First-principles data

Within HSE06, monoclinic Ba3IrO6 (barium iridium oxide) (C2/m) ((010) in-plane biaxial strain of +1.2%) is found to have a longest Ir–X distance (X = first-shell neighbor) of 1.942 Å and an ε_⊥ (normal to the (010) plane) of -1.190 %.

Within r2SCAN, hexagonal Sc6PtSe2 (scandium platinum selenide) (P-62m) is found to have a theoretical density of 5.688 g/cm³, an average nearest-neighbor distance ⟨d_NN⟩ of 2.805 Å, an a of 7.521 Å, a c-axis length of 3.711 Å and an average distance from the Se site to its 9 nearest neighbors of 2.917 Å.

Within optB88-vdW, a free-standing 2D crystal of GeBiSbSe4 is found to have an effective mass of electrons of 0.13 m₀.

Within PET-OMAD-S (machine-learned potential), monoclinic Hf2TiPd4Bi4 intermetallic (Pm) is found to have a mean atomic volume of 21.3 Å3/atom.

Within HISS, VRh (P4/mmm) is found to have a theoretical bandgap energy of 0.00 eV.

Within optB88-vdW, triclinic C4H10Te (P1) is found to have a directionally averaged hole effective mass (harmonic mean) of 3.718 m₀.

tetragonal Ti4CoZn3 intermetallic (P4/mmm) was studied in r2SCAN, where its electronic density of states near the Fermi level (within about 0.2 eV) equals 0.694 states/eV per atom, its G_VRH equals 32.68 GPa, its aggregate Young's modulus Y (VRH) equals 90.88 GPa, its second-order elastic constant C11 equals 178.5 GPa, its second-order elastic constant C12 equals 121.4 GPa and its second-order elastic constant C13 equals 123.7 GPa.

orthorhombic HfSiC2 (Pmm2) was studied in rev-vdW-DF2 (remark: doubtful), where its Fermi velocity averaged over the Fermi surface equals 5.804 10⁵ m/s.

Within r2SCAN+SOC, Al4NbC5 (I4/m) (on the lattice of Hf4NbC5) is found to have an electronic density of states near the Fermi level (within about 0.2 eV) of 0.536 states/eV per atom.

Within HSEsol, hexagonal IrNi5 intermetallic (P-62m) (at 16 gigapascals) (remark: doubtful: the cell isn't fully relaxed) is found to have a theoretical bandgap energy of 0.00 eV.

Within HSE06+D3, C18H4F4N4S4 (P-1) (at 4.5 GPa) is found to have a mean atomic volume of 10.3 Å3/atom. When C18H4F4N4S4 (P-1) at ambient pressure is measured, the volume is 12.15 Å³/atom (93 K, diffraction).

Within SevenNet-l3i5 (machine-learned potential), tetragonal K2TeF2Cl4 (I4/mmm) (remark: without LO-TO splitting) is found to have a maximum zone-center phonon frequency (no LO-TO splitting) of 440 1/cm.

triclinic LiBaYICl5 (P1) was studied in r2SCAN, where its theoretical density equals 3.214 g/cm³, its average nearest-neighbor distance ⟨d_NN⟩ equals 2.668 Å, its a equals 6.626 Å, its lattice constant b equals 6.831 Å, its c-axis length equals 6.985 Å and its average distance from the Y site to its 6 nearest neighbors equals 2.704 Å.

tetragonal Ta2WFe intermetallic (P4/mmm) (ferromagnetic) was studied in r2SCAN-L, where its theoretical bandgap energy equals 0.00 eV.

rhombohedral CsOsBr6 (cesium osmium bromide) (R-3m) (at 1 gigapascals) was studied in PBEsol, where its mean atomic volume equals 32.7 Å3/atom.

tetragonal Rb2VSeCl5 (I4mm) (cell parameters taken from Rb2NbSeCl5) was studied in r2SCANh, where its theoretical bandgap energy equals 1.77 eV.

Within vdW-DF-cx, monoclinic LuInCl6 (lutetium indium chloride) (C2) (remark: doubtful: it includes the strain energy of another functional's geometry) is found to have an energy relative to the C2/c ordering of 8.449 meV/atom.

Within N12, tetragonal CoCu3In4 intermetallic (P4/mmm) is found to have an electronic density of states near the Fermi level (within about 0.2 eV) of 0.365 states/eV per atom, a spin polarization P close to the Fermi level of -27.48 % and a maximum site-projected spin moment of 0.761 Bohr magnetons.

Within PBEsol, Mn2RuZnC (P4/mmm) (remark: not the ground state) is found to have a second-order elastic constant C33 of 527.5 GPa, a second-order elastic constant C44 of 89.60 GPa, a maximum site-projected spin moment of 1.918 Bohr magnetons, a magnetocrystalline anisotropy energy (positive for an easy axis) of 0.205 meV/atom, a magnetocrystalline anisotropy energy density (positive for an easy axis) of 2.869 MJ/m³ and a m_L (most magnetic element) of 0.084 Bohr magnetons.

trigonal Ti5Ir7 intermetallic (P-3m1) was studied in PBEsol, where its electronic density of states near the Fermi level (within about 0.4 eV) equals 1.158 states/eV per atom.

GaAl4P5 (I-4m2) was studied in vdW-DF-C09 (remark: doubtful), where its effective mass of electrons equals 0.33 m₀.

triclinic C2H7N3O2 (P-1) (at 4 gigapascals) was studied in MS1, where its effective mass of electrons equals 3.00 m₀.

Within rSCAN, CaTa7O9 (P4/mmm) is found to have an electronic density of states near the Fermi level (within about 0.4 eV) of 0.197 states/eV per atom.

Within HSE06, tetragonal ZrGe4SiN8 (I-4) is found to have a theoretical bandgap energy of 3.27 eV.

Ca2Pd3As (R-3m) was studied in r2SCAN, where its ΔE_f equals -0.82 eV atom⁻¹.

Within PET-OMat-S (machine-learned potential), Zr2WGe6 (C222) is found to have a ΔE_f of -0.33 eV atom⁻¹.

Within HSE06, orthorhombic LuScNb2Si2 (lutetium scandium niobium silicide) (Ima2) is found to have an electronic density of states near the Fermi level (within about 0.4 eV) of 0.599 states/eV per atom.

monoclinic C6H9N3Te2 (P21) was studied in SCAN0, where its theoretical minimum direct energy gap equals 2.944 eV.

Within PBEsol, orthorhombic InAlPSb (Pmmm) is found to have a theoretical density of 5.880 g/cm³, an average nearest-neighbor distance ⟨d_NN⟩ of 2.926 Å, an a of 3.602 Å, a lattice constant b of 4.613 Å, a c-axis length of 5.006 Å and an average distance from the Al site to its 14 nearest neighbors of 3.204 Å.

Within r2SCAN, tetragonal YV2Ru3 intermetallic (P4/mmm) (at 12 gigapascals) is found to have an a of 2.966 Å, a c-axis length of 9.983 Å, a theoretical density of 9.338 g/cm³, an average nearest-neighbor distance ⟨d_NN⟩ of 2.579 Å, a shortest Ru nearest-neighbour distance of 2.477 Å and a longest Ru–X distance (X = first-shell neighbor) of 2.966 Å.

Within SCAN+rVV10, cubic Rh2AgGe (rhodium silver germanide) (Pm-3m) is found to have an electronic density of states near the Fermi level (within about 0.4 eV) of 0.515 states/eV per atom.

tetragonal Al5H9 (aluminum hydride) (I4mm) was studied in HSE06+BSE, where its median optical transition energy E_med equals 4.885 eV.